Calculated properties

crystal  symmetry  case  functional  remark  result  lab value
LaAlSe3  R-3c, No. 167  -  DFT (PBEsol)  -  mean electron mass 0.69 electron masses  -
MnFe2Ni9  Cmmm  -0.8% biaxial strain in the (001) plane  MACE-MPA-0 (machine-learned potential)  -  energy relative to the unstrained cell 1.338 meV/atom; mean in-plane stress, positive in tension -2.434 GPa  -
InSc2AlN4  P-4m2  +0.75% biaxial strain in the (001) plane  r2SCAN meta-GGA  -  energy relative to the unstrained cell 0.538 meV/atom; mean in-plane stress, positive in tension 0.862 GPa  -
CdHgTe2  P-4m2  +2% uniaxial strain along [100], other dimensions held  DFT (PBEsol)  without LO-TO splitting  top optical phonon 142 cm⁻¹  -
Fe2CoNi  P4/mmm, No. 123  +1% (001) biaxial strain  PW91  -  net moment 1.90 μB per atom  -
Fe3Ag3Ga2  Pmmm  -  r2SCAN meta-GGA  -  density of states within about 0.2 eV of the Fermi level 0.668 states/eV per atom; spin polarisation near the Fermi level -53.43 %; largest spin moment on one atom 2.950 μB  -
Sn2Ge3Si7  Cm, No. 8  uniaxial strain ∥ [001]: +3%  PET-MAD-S 1.6 (machine-learned potential)  -  energy relative to the unstrained cell 9.042 meV/atom; uniaxial stress, positive in tension 4.109 GPa  -
titanium orthosilicate  Cmmm, No. 65  -2.25% biaxial (010) strain at constant perpendicular cell length  PET-OMat-S (machine-learned potential)  -  energy relative to the unstrained cell 23.34 meV/atom; mean in-plane stress, positive in tension -18.70 GPa  -
Ti3Pt  Pm-3n  -1.5% uniaxial strain along [111]  MEAM (force field)  -  volume 16.4 Å³ per atom  unstrained Ti3Pt (Pm-3n): volume = 15.91 Å³/atom (diffraction)
K5RbS6  Amm2, No. 38  -3% (100) biaxial strain  PBE+D3  -  energy relative to the unstrained cell 7.146 meV/atom; mean in-plane stress, positive in tension -1.190 GPa  -
4H-silicon carbide  P63mc, No. 186  -  Tersoff (force field)  without LO-TO splitting  top optical phonon 990 cm⁻¹  SiC (3-layer polytype, F-43m): highest zone-centre phonon = 795 cm⁻¹ (Raman)
ordered In0.2Ga0.8P0.4Sb0.6  R3m, No. 160  -  PET-MAD-S 1.6 (machine-learned potential)  -  volume 26.4 Å³ per atom  -